PBE gives ordered Si₁.₅Sn₀.₅C in I-4m2, no. 119 (at 5 GPa) a relative volume change of -4.721 %.

r2SCAN predicts that hexagonal gallium phosphide (-1.5% biaxial strain in the (0001) plane) has an orientationally averaged effective hole mass (harmonic average) of 0.291 mₑ, a strain-induced change in total energy of 6.252 meV atom⁻¹ and a ⟨σ∥⟩ (tension positive) of -3.380 GPa. Experimentally, unstrained GaP (F-43m) has a hole mass of 0.5 m_e (298 K).

PBEsol gives KFeTe₂ in C2/c, no. 15 a mean Te-site bond distance (CN = 2) of 2.504 Å.

PET-OMat-S (machine-learned potential) predicts that Ga2PAs in Pmn21 (-2% biaxial strain in the (001) plane) has a mean atomic volume of 21.8 Å³/atom.

PBEsol predicts that Fe₅Cu₄Pt in P4/mmm, no. 123 has an E_f of 0.11 eV atom⁻¹.

PET-OMAD-S (machine-learned potential) gives anti-NiAs-type niobium nitride a lowest optical phonon frequency at Γ (imaginary shown as negative) of 184.9 cm^-1.

r2SCAN predicts that L12 Pt₃Ge has a bulk elastic modulus of 230 GPa.

HSE06@PBE gives a 2D sheet of arsenic trioxide an ionisation energy of 6.92 eV.

MACE-MPA-0 (machine-learned potential) gives TiCoAl2 in P4/mmm a mean atomic volume of 14.0 Å³/atom.

PET-MAD-S 1.6 (machine-learned potential) gives NaNbO₂ in P6₃/mmc, no. 194 a mean atomic volume of 10.9 Å³/atom. In experiments on NaNbO2 (P63/mmc), the volume is 11.01 Å³/atom (diffraction).

PBE predicts that SnGe in P63mc has an E_f of 0.04 eV atom⁻¹.

PBE predicts that Pr5NiPb3 in P63/mcm has an E_f of -0.51 eV atom⁻¹.

PBE predicts that ordered In₀.₅Al₀.₅N in Pmn2₁, no. 31 (at 6 GPa) has a longest In bond length in the first coordination shell of 2.169 Å and a relative volume change of -3.617 %.

PBE predicts that Nb₄Pt₃P₈ in P-4m2, no. 115 has a mean atomic volume of 15.6 Å³/atom.

AM05 gives TiGeSi₂O₈ in Immm, no. 71 (remark: doubtful: it includes the strain energy of another functional's geometry) an E_f of -2.46 eV atom⁻¹.

optB88-vdW predicts that a 2D sheet of antimony trisulfide (+0.75% biaxial strain in its plane) has an ionisation energy of 5.65 eV.

mBJ gives Si₃GeAs₄SeO in P1, no. 1 a CBM effective mass of 0.49 mₑ.

PBE predicts that ordered Sn₀.₅Si₀.₅C in P6₃mc, no. 186 (-2.4% biaxial strain in the (0001) plane) has a strain along the (0001) plane normal of 0.679 %.

PBEsol predicts that CaMgZnN₂ in P2/c, no. 13 has a CBM effective mass of 0.17 mₑ.

PBEsol gives LaPd₃B in Pm-3m, no. 221 (at 16 GPa) a mean atomic volume of 15.0 Å³/atom. As measured, LaPd3B (Pm-3m) at ambient pressure has a volume of 15.13 Å³/atom (diffraction).

LDA gives Sr₂ZrRuO₆ in I4/m, no. 87 a net spin moment of 0.20 μB/atom.

r2SCAN gives ordered Sn₀.₁₂₅Ge₀.₆₂₅Si₀.₂₅ in P3m1, no. 156 (-1% uniaxial strain along [0001]) an a-axis lattice constant of 4.042 Å, a lattice parameter c of 13.18 Å, a density of 4.790 g/cc, an avg. NN distance rNN of 2.439 Å, a minimum distance from Sn to its nearest neighbors of 2.546 Å and a longest Sn bond length in the first coordination shell of 2.616 Å.

LDA gives MoSeTe in P-6m2 (-3% biaxial strain in the (0001) plane) (remark: without LO-TO splitting) a highest Γ-point phonon frequency of 347 cm^-1.

PBEsol gives a sheet of InI3 an ionisation energy of 6.31 eV.

mBJ gives RbSO2F in P21/m (-1% biaxial strain in the (001) plane) (remark: doubtful) a CBM effective mass of 1.81 mₑ.

optB88-vdW predicts that Zn₃SSe₂ in I-4m2, no. 119 has a CBM effective mass of 0.11 mₑ.

SevenNet-0 (machine-learned potential) predicts that rock-salt yttrium arsenide in Fm-3m, no. 225 has a polycrystalline P-wave velocity of 4.665 km/s, a polycrystalline shear wave velocity of 2.518 km/s and an elastic Debye temperature θD of 286.3 K.

PBE predicts that ω-titanium has a density of states within about 0.2 eV of the Fermi energy of 0.962 states/eV per atom, a Fermi-surface average of vF of 2.178 10⁵ m/s, an unscreened plasma energy averaged over polarisation directions of 2.929 eV, an in-plane Drude plasma frequency of 2.896 eV, an intraband plasma frequency ωp (E ∥ c) of 2.994 eV and a bulk resistivity × MFP, directional mean of 16.37 10⁻¹⁶ Ω m². As measured, Ti (P63/mmc) has a plasma energy of 2.52 eV (Drude fit by eye to infrared optical constants).

PBE+U predicts that RbFe2F7 in Cmmm has a mean atomic volume of 13.6 Å³/atom.

r2SCAN gives NaSbSe₂ in R-3m, no. 166 (on the lattice of NaAsSe2) a stiffness matrix element C33 of 87.55 GPa, a stiffness matrix element C44 of 40.69 GPa, a Poisson's ratio νH in the Hill approximation of 0.288, a polycrystalline P-wave velocity of 4.481 km/s, a polycrystalline shear wave velocity of 2.446 km/s and an elastic Debye temperature θD of 285.4 K.

LDA gives magnesium germanium arsenide in P3m1, no. 156 a density of states within about 0.2 eV of the Fermi energy of 0.269 states/eV per atom and a Fermi-surface average of vF of 2.951 10⁵ m/s.

PBE predicts that SrHfSb₂Se₂ in P4mm, no. 99 has a lowest optical phonon frequency at Γ (imaginary shown as negative) of -59.25 cm^-1.